Simulation summary

orthorhombic YScGa2 (space group Amm2, No. 38) was studied in MS-B86bl, where its calculated band-gap energy equals 0.0 eV.
rhombohedral In5NP2As2 (space group R3m, No. 160) was studied in DFT-HSE06, where its calculated band-gap energy equals 0.0 eV.
Within DFT-HSE06, AgTlTe (space group Pnma) is found to have a calculated band-gap energy of 1.1 eV.
Within DFT-HSE06, tetragonal Zr2AuCd (space group P4mm, No. 99) is found to have a calculated band-gap energy of 0.0 eV.
TaV4CN4 (space group P3m1) was studied in PBEsol+SOC, where its calculated band-gap energy equals 0.0 eV.
orthorhombic Rb2AuCl (space group Cmcm, No. 63) (-1.2% uniaxial deformation along [010]) was studied in DFT-HSE06, where its calculated band-gap energy equals 0.8 eV.
trigonal GeSb4Se7 (space group P-3m1, No. 164) ([1-100]–[0001] shear strain: +4.5%) was studied in DFT-HSE06, where its calculated band-gap energy equals 0.4 eV.
half-Heusler ScPdBi (space group F-43m) was studied in v2-sregTM, where its calculated band-gap energy equals 0.2 eV.
orthorhombic HfV2WN4 (space group Pmm2, No. 25) was studied in DFT-HSE06, where its calculated band-gap energy equals 0.0 eV.
As measured, unstrained Rb2SnCl6 (Fm-3m) has an optical gap of 4.42 eV (powder, diffuse reflectance). Within DFT-HSE06, vacancy-ordered double perovskite rubidium hexachlorostannate (uniaxial strain ∥ [001]: +2%, transverse dimensions constant) is found to have a calculated band-gap energy of 3.9 eV.
triclinic InGaTe2I2 (space group P1, No. 1) was studied in N12-SX, where its calculated band-gap energy equals 1.5 eV.
Within r2SCAN+rVV10, rhombohedral MgB2GeO6 (space group R-3, No. 148) is found to have a calculated band-gap energy of 5.4 eV.
tetragonal Cu2NiIn (space group P4/mmm, No. 123) was studied in DFT-r2SCAN, where its calculated band-gap energy equals 0.0 eV.
Within DFT-r2SCAN, trigonal HfV2SiC4 (space group P3m1, No. 156) is found to have a calculated band-gap energy of 0.0 eV.
Within DFT-HSE06, rhombohedral Li2MgHgF6 (space group R3, No. 146) (uniaxial strain ∥ [0001]: +3%, transverse dimensions constant) is found to have a calculated band-gap energy of 5.0 eV.
Within WC, NaScBi2O6 (space group R3) (+3% biaxial strain in the (0001) plane) is found to have a calculated band-gap energy of 0.6 eV.